Simulation summary

HSE06 predicts that neutral V_In (site 4 of 7) in In7GaP7As [Pm, #6] (32-atom supercell) has a calculated widest band gap in the vicinity of the Fermi level of 0.878 eV and a calculated gap between the highest occupied and lowest unoccupied levels of 0.000 eV. HSE06 predicts that Ga_Te (site 3 of 5) in In7Te10 [R32, #155] (substitution level 1/20) has a calculated widest band gap in the vicinity of the Fermi level of 0.836 eV and a calculated gap between the highest occupied and lowest unoccupied levels of 0.000 eV. HSE06+D3(BJ) predicts that InGa7Se4S4 [Pm, #6] has a calculated widest band gap in the vicinity of the Fermi level of 1.839 eV and a calculated gap between the highest occupied and lowest unoccupied levels of 1.839 eV. SOGGA11 predicts that Ge_Sn in Sr2SnF8 [C2/m, #12] (substitution level 1/4) has a calculated widest band gap in the vicinity of the Fermi level of 5.423 eV and a calculated gap between the highest occupied and lowest unoccupied levels of 5.423 eV. HSEsol predicts that neutral V_Sn in MgZn3Sn2O8 [C2/m, #12] (28-atom supercell) has a calculated widest band gap in the vicinity of the Fermi level of 1.018 eV, a calculated gap between the highest occupied and lowest unoccupied levels of 0.000 eV, a net spin magnetization integrated over the cell of 4 μ_B and a largest local spin magnetic moment μ_spin of 0.820 μ_B. HSE06 gives Li_Se (site 1 of 2) in rhombohedral InSe (substitution level 1/14) a calculated widest band gap in the vicinity of the Fermi level of 1.173 eV and a calculated gap between the highest occupied and lowest unoccupied levels of 0.000 eV. In experiments on undoped InSe (γ, R3m), the band gap is 1.25 eV (single crystal, 298 K, PL peak energy, exfoliated multilayer flake about 20 nm thick, photoluminescence). HSE06 predicts that Cu2NiSnO4 [P2/m, #10] has a calculated widest band gap in the vicinity of the Fermi level of 2.012 eV, a calculated gap between the highest occupied and lowest unoccupied levels of 2.012 eV and a largest local spin magnetic moment μ_spin of 1.740 μ_B. HSE06 predicts that Rb2PdH6 [Fm-3m, #225] has a calculated widest band gap in the vicinity of the Fermi level of 4.498 eV and a calculated gap between the highest occupied and lowest unoccupied levels of 4.498 eV. r²SCAN+D3(BJ)-ATM gives Sb_S (site 3 of 3) in MgCdSSe [P3m1, #156] (substitution level 1/9) (remark: doubtful) a calculated widest band gap in the vicinity of the Fermi level of 0.875 eV. HSE06+D3(BJ) gives P2Se [P2_1/m, #11] a calculated widest band gap in the vicinity of the Fermi level of 0.542 eV and a calculated gap between the highest occupied and lowest unoccupied levels of 0.542 eV. HSE06 gives Al_Cd in CdZn2Se3 [I-4m2, #119] (substitution level 1/5) a calculated widest band gap in the vicinity of the Fermi level of 1.980 eV and a calculated gap between the highest occupied and lowest unoccupied levels of 0.000 eV. HSE06 gives S_O (5-fold site) in high-temperature hexagonal BaAl2O4 (substitution level 1/24) a calculated widest band gap in the vicinity of the Fermi level of 5.289 eV and a calculated gap between the highest occupied and lowest unoccupied levels of 5.289 eV. As measured, undoped BaAl2O4 (P63) has a band gap of 5.8 eV (approximate). HSE06 gives Te_S (3-fold site) in NaH2S2O4 [C2, #5] (substitution level 1/8) a calculated widest band gap in the vicinity of the Fermi level of 3.655 eV and a calculated gap between the highest occupied and lowest unoccupied levels of 3.655 eV. HSE06 gives Ir_Ca in cubic CaSiO3 perovskite [Pm-3m, #221] (substitution level 1/7) (remark: doubtful) a calculated widest band gap in the vicinity of the Fermi level of 2.845 eV. HSE06 predicts that neutral V_Cd (site 3 of 3) in Pb4Cd3S5Te2 [P1, #1] (28-atom supercell) has a calculated widest band gap in the vicinity of the Fermi level of 1.181 eV and a calculated gap between the highest occupied and lowest unoccupied levels of 0.000 eV. DD-RSH-CAM gives Sr substituting for Ca in Ca2Bi2Se5 [P-3m1] (1 in 8) a calculated widest band gap in the vicinity of the Fermi level of 1.536 eV and a calculated gap between the highest occupied and lowest unoccupied levels of 1.536 eV. HSE06 predicts that Cd_Zn (site 3 of 3) in Zn3Mo2O9 [P2_1/m, #11] (substitution level 1/6) has a calculated widest band gap in the vicinity of the Fermi level of 4.455 eV and a calculated gap between the highest occupied and lowest unoccupied levels of 4.455 eV. TASK predicts that Hf3ZrO8 [Pm, #6] has a calculated widest band gap in the vicinity of the Fermi level of 4.448 eV and a calculated gap between the highest occupied and lowest unoccupied levels of 4.448 eV. vdW-DF3-opt1 predicts that Se_S (site 1 of 3) in Ga4TeS3 [Cm, #8] (substitution level 1/12) has a calculated widest band gap in the vicinity of the Fermi level of 0.965 eV and a calculated gap between the highest occupied and lowest unoccupied levels of 0.965 eV. TASK gives Cr substituting for Be in BeTe [F-43m] (1 in 27) a calculated widest band gap in the vicinity of the Fermi level of 2.309 eV and a calculated gap between the highest occupied and lowest unoccupied levels of 0.000 eV. In experiments on undoped BeTe (zinc blende, F-43m), the band gap is 2.8 eV (300 K, indirect, optical reflection). HSE06 predicts that Hf substituting for Ta (site 2 of 2) in SrTa4O11 [P6322] (1 in 8) has a calculated widest band gap in the vicinity of the Fermi level of 2.973 eV, a calculated gap between the highest occupied and lowest unoccupied levels of 1.919 eV, a net spin magnetization integrated over the cell of 1 μ_B and a largest local spin magnetic moment μ_spin of 0.442 μ_B. HSE06+D3(BJ) gives S_I (next to 3 Mg) in Mg2VI6 [P-1, #2] (substitution level 1/24) (remark: doubtful) a calculated widest band gap in the vicinity of the Fermi level of 1.228 eV. PBEsol predicts that As_Cd in rock-salt CdS (substitution level 1/27) has a calculated widest band gap in the vicinity of the Fermi level of 0.584 eV and a calculated gap between the highest occupied and lowest unoccupied levels of 0.000 eV. Experiment gives undoped CdS (phase not stated) a band gap of 2.42 eV (direct, bulk). BEEF-vdW gives Re substituting for Se (site 2 of 2) in γ-GaSe [R3m] (1 in 14) a calculated widest band gap in the vicinity of the Fermi level of 0.321 eV and a calculated gap between the highest occupied and lowest unoccupied levels of 0.321 eV. Experiment gives undoped GaSe (R3m) a band gap of 2.1 eV (Photoluminescence). WC gives a sheet of WMoSeTe3 a calculated widest band gap in the vicinity of the Fermi level of 1.076 eV and a calculated gap between the highest occupied and lowest unoccupied levels of 1.076 eV. HSE06 predicts that a neutral Ca vacancy (site 2 of 2) in Ca3MgO4 [P4/mmm] (32-atom cell) has a calculated widest band gap in the vicinity of the Fermi level of 3.920 eV, a calculated gap between the highest occupied and lowest unoccupied levels of 0.000 eV, a net spin magnetization integrated over the cell of 2 μ_B and a largest local spin magnetic moment μ_spin of 0.693 μ_B. r2SCAN gives Y3Sc2In3N8 [C2/m, #12] a calculated widest band gap in the vicinity of the Fermi level of 1.709 eV and a calculated gap between the highest occupied and lowest unoccupied levels of 1.709 eV. HSE06 gives In_Si (6-fold site) in BaSi4O9 [P-6c2, #188] (substitution level 1/8) a calculated widest band gap in the vicinity of the Fermi level of 5.932 eV and a calculated gap between the highest occupied and lowest unoccupied levels of 0.000 eV. HSE06 predicts that Ca_Zn in wurtzite ZnSe [P6_3mc, #186] (substitution level 1/24) has a calculated widest band gap in the vicinity of the Fermi level of 2.397 eV and a calculated gap between the highest occupied and lowest unoccupied levels of 2.397 eV. In the lab, undoped ZnSe (hexagonal, P63mc) shows a band gap of 2.79 eV. r²SCAN+rVV10 gives Ir_Ti in karrooite (MgTi2O5) (substitution level 1/12) (remark: doubtful) a calculated widest band gap in the vicinity of the Fermi level of 1.254 eV. When undoped MgTi2O5 (pseudobrookite, Cmcm) is measured, the band gap is 3.4 eV. PBEsol+D3 gives InSiTe3 [P-31m, #162] a calculated widest band gap in the vicinity of the Fermi level of 0.381 eV and a calculated gap between the highest occupied and lowest unoccupied levels of 0.381 eV. TM gives a neutral Se interstitial in Pb5S3SeTe [Imm2] (30-atom cell) a calculated widest band gap in the vicinity of the Fermi level of 0.529 eV and a calculated gap between the highest occupied and lowest unoccupied levels of 0.529 eV.